Computed values

We ran r²SCAN on HfPbS3 (R-3c, #167) and found that its relative total energy (Pm-3m phase taken as zero) is -153.9 meV per atom. We ran rVV10 on Cu3In2 (R-3m, #166) (remark: doubtful: it relaxed to a cell whose proportions differ from the given one's by over 8%) and found that its ΔE_f is 0.24 eV per atom. When Cs4F3Br (Pmmm, #47) is calculated with r²SCAN, the ΔE_f is -2.60 eV per atom. When CoPtFeMn (Imm2, #44) is calculated with HSE12s (remark: doubtful: it relaxed to a cell whose proportions differ from the given one's by over 8%), the magnetization M is 0.00 μB per atom. When Cs2RbKCd4P4 (C2/m) (-2% biaxial strain in the (010) plane) is calculated with PET-OMat-S (machine-learned potential), the E_strained − E_unstrained is 4.523 meV per atom and the average in-plane stress (tensile positive) is -1.190 GPa. When ZrSnO3 (Amm2, #38) is calculated with TASK, the strong optical absorption onset E_onset at 10 μm⁻¹ is 4.351 eV, the reflectance (589 nm) is 14.94 %, the real refractive index (589 nm) is 2.260, the extinction coefficient at 589 nm is 0.000, the real refractive index (193 nm) is 2.908 and the extinction coefficient at 193 nm is 1.191. We ran r²SCAN on Hf4N (Cmce, #64) and found that its ΔE_f is -0.88 eV per atom. We ran r²SCAN on Sn4Fe3 (C2/m, #12) (at 3 GPa) and found that its density of states within about 0.4 eV of the Fermi energy is 0.467 states/eV per atom and its highest spin moment of any atom is 2.610 μ_B. We ran PET-MAD-S 1.6 (machine-learned potential) on Ti3HfBe8 (Fmmm, #69) and found that its G_Hill is 84.43 GPa, its Hill Young's modulus E_H is 202.9 GPa, its Poisson's ratio ν_H in the Hill approximation is 0.201, its longitudinal wave velocity of the polycrystalline aggregate is 7.020 km s⁻¹, its polycrystalline shear wave velocity is 4.293 km s⁻¹ and its θ_D from elastic constants is 618.0 K. When NpBr4 (I4_1/amd, #141) is calculated with PBEsol+SOC, the highest spin moment of any atom is 2.862 μ_B and the largest single-atom μ_orb (magnitude) is 3.589 μ_B. When LaSb (P4/mmm, #123) is calculated with PET-OMat-S (machine-learned potential), the volume is 31.3 Å³/atom. In the lab, LaSb (Fm-3m) shows a volume of 34.35 Å³/atom (diffraction). When AlMn3Ta2 (P4/mmm, #123) is calculated with LAK, the density of states within about 0.2 eV of the Fermi energy is 0.373 states/eV per atom, the spin polarization near the Fermi level is -6.11 % and the highest spin moment of any atom is 3.390 μ_B. When SiBr3 (R-3, #148) (fixed SiI3 cell) is calculated with PBEsol+D3 (remark: doubtful), the hole effective mass (harmonic mean over directions) is 2.347 mₑ. When RhPtMnHf (F-43m, #216) is calculated with GGA-PBEsol (remark: without LO-TO splitting), the highest Γ-point phonon frequency is 193 cm⁻¹. When Ag3Pt5 (Amm2, #38) (biaxially strained by -0.5% in the (001) plane) is calculated with GGA-PBEsol, the calculated energy gap is 0.00 eV. When CoPdRhZr (Pmmm, #47) is calculated with GGA-PBEsol, the density of states within about 0.2 eV of the Fermi energy is 0.880 states/eV per atom, the average v_F is 3.016 10⁵ m/s, the spin polarization near the Fermi level is -56.53 %, the G_Hill is 98.32 GPa, the Hill Young's modulus E_H is 253.6 GPa and the highest spin moment of any atom is 1.298 μ_B. We ran GGA-PBEsol on Nb4WMo3 (I4/mmm) (I4/mmm order with 50% unlike pairs) and found that its calculated energy gap is 0.00 eV. We ran MACE-MPA-0 (machine-learned potential) on Hg3Cd3Se2Te4 (Cm, #8) (remark: without LO-TO splitting) and found that its highest Γ-point phonon frequency is 156 cm⁻¹. When Ta4BaO6 (P4/mmm, #123) is calculated with HSEsol, the calculated energy gap is 0.00 eV. When WNb2Hf2C5 (R3m, #160) (R3m chemical order, 20% hetero-pairs) is calculated with PBEsol+DMFT, the largest paramagnetic-state d-shell local moment at long times is 0.074 μ_B, the largest equal-time local magnetic moment of any d shell is 1.654 μ_B and the quasiparticle mass enhancement is 1.030. When BiInRbH (P3m1, #156) is calculated with optB88-vdW, the bulk elastic modulus is 20 GPa. We ran PBEsol+D3(BJ) on Ba4SbTe2I (Cmme, #67) (remark: doubtful: it includes the strain energy of another functional's geometry) and found that its energy relative to the ordered I4/mmm structure is 13.49 meV per atom. We ran HSE06 on Zn3PbSSe3 (Pmm2, #25) (+0.5% axial strain in the [010] direction) and found that its calculated energy gap is 1.40 eV. When L12 Cu3Pd (+1.5% [110] uniaxial strain, lateral dimensions fixed) is calculated with HSE06, the calculated energy gap is 0.00 eV. As measured, unstrained Cu3Pd (Fm-3m) has a band gap of 0 eV (a metal, no gap).